Li2AgSb (Amm2, No. 38) by PET-MAD-S 1.6 (machine-learned potential) -> cell volume per atom 24.9 Å³ per atom [experiment: Li2AgSb (F-43m): volume 17.83 Å³/atom (diffraction)]
BaGe3O4 (P-62c, No. 190) by evGW@r2SCAN -> computed band gap E_g 3.73 eV
ScAgHfS4 (Imma, No. 74), ε_[010] = -3%, uniaxial by DD-PBE0 -> computed band gap E_g 1.42 eV
Mn2Fe5Co (Imm2) by GGA-PBEsol -> formation energy -0.03 eV per atom
C4H12I2CuN20 (P4nc) by PBEsol+D3(BJ) -> net magnetization 0.03 μB per atom
TeAsI (P2_1/m, No. 11), +1.2% (100) biaxial strain by r2SCAN+D3(BJ) -> average electron effective mass 0.24 m₀
TiSe3 (titanium triselenide) (Cmcm, No. 63) by HSE06+D3(BJ) (remark: doubtful: it includes the strain energy of another functional's geometry) -> formation energy -0.96 eV per atom
Nb6Cr5Ni (Immm, No. 71), ε_[001] = -3.6%, uniaxial by rMS-RPBEl -> DOS within ~0.4 eV of E_F 0.917 states/eV per atom
MnAgCu2 (R-3m, No. 166), P = 10 GPa by PBEsol+DMFT -> largest persistent d-electron local moment in the paramagnet 3.576 Bohr magnetons, maximum instantaneous local moment of a d shell 3.694 Bohr magnetons
Ga4AlB3As8 (Pmm2, No. 25) by TASK -> average electron effective mass 0.23 m₀
V5Si (Cmmm), at 5 GPa by r²SCAN -> cell volume per atom 12.7 Å³ per atom
Y3Al3In2N8 (P2/m) by HSE -> computed lowest direct band-gap energy E_dir 3.185 eV